Computed values

compound, symmetry, system, method, remark, result, experimental value
hcp Co, P63/mmc, -, optB88-vdW, -, cell length a 2.488 Å; c-axis length 4.018 Å, "a = 2.51, c = 4.07 Å (hcp)"
orthorhombic Sb2Se3, Pnma, -, BLYP, it relaxed far from the starting structure; the highest of several in any direction, ωLO(q → 0) 220 cm^-1, -
neodymium telluride (Nd2Te3), Pnma, -, BEEF-vdW, -, cell length a 12.427 Å; b lattice parameter 4.452 Å; c-axis length 12.143 Å, "a = 12.186, b = 4.387, c = 11.869 Å (153 K, diffraction, on the paper's own axes)"
t-Se, -, -, r2SCAN0, -, mean atomic volume 30.9 Å³/atom, volume = 26.10 Å³/atom (diffraction)
PdH, Fm-3m, -, RPBE, -, compression modulus 159 GPa, bulk modulus = 147 GPa (X-ray diffraction to 100 GPa)
YAu2 intermetallic, I4/mmm, -, "MACE-MPA-0 (a learned potential that was trained on PBE), at its own relaxed structure and not DFT's", -, mean atomic volume 21.5 Å³/atom, -
RbSc(SeO3)2, P63mc, on the r2SCAN structure, "G0W0 and the Bethe-Salpeter equation, for the lowest exciton, which may be dark or indirect", -, "calculated Eg,opt 6.16 eV", "optical gap = 4.9 eV (298 K, UV-vis diffuse reflectance)"
tantalum chloride (TaCl3), C2/m, -, "PET-OMATPES (a learned potential that was trained on r2SCAN), at its own relaxed structure and not DFT's", -, enthalpy of formation -1.43 eV/atom, TaCl3 (phase not stated): formation enthalpy = -130.5 kcal/mol (298 K)
orthorhombic LaFeO3, -, -, r2SCAN0, -, calculated smallest direct gap 5.11 eV, -
vacancy-ordered double perovskite Cs2TeBr6, Fm-3m, on the r2SCAN+rVV10 structure, HLE17, -, calculated smallest direct gap 2.49 eV, -
geversite (PtSb2), -, -, AM05, -, polycrystalline shear modulus G 63.0 GPa; Young's modulus (isotropic average) 161 GPa; orientation-averaged Poisson's ratio 0.277; C11 239 GPa; C12 61.2 GPa; C13 61.2 GPa, "C11 = 260 GPa (pyrite, single crystal, 298 K, ultrasonic pulse-echo), C12 = 68 GPa (pyrite, single crystal, 298 K, ultrasonic pulse-echo)"
melilite-type Sr2CdGe2OS6, -, -, rev-vdW-DF2, -, enthalpy of formation -1.29 eV/atom, -
thallium vanadium sulfide (Tl3VS4), I-43m, -, MS2, -, enthalpy of formation -0.60 eV/atom, -
AuTeI, P2_1/c, -, AM05, it relaxed far from the starting structure, enthalpy of formation -0.12 eV/atom, -
zircon-type GdVO4, -, -, r2SCAN+D3, -, spin contribution to the Gd magnetic moment 6.88 μ_B, -
Pb4Ga4GeS12, P-42_1c, based on the r2SCAN crystal structure, DD-RSH-CAM with spin-orbit coupling, -, calculated band gap 3.12 eV, band gap = 2.28 eV (optical absorption edge)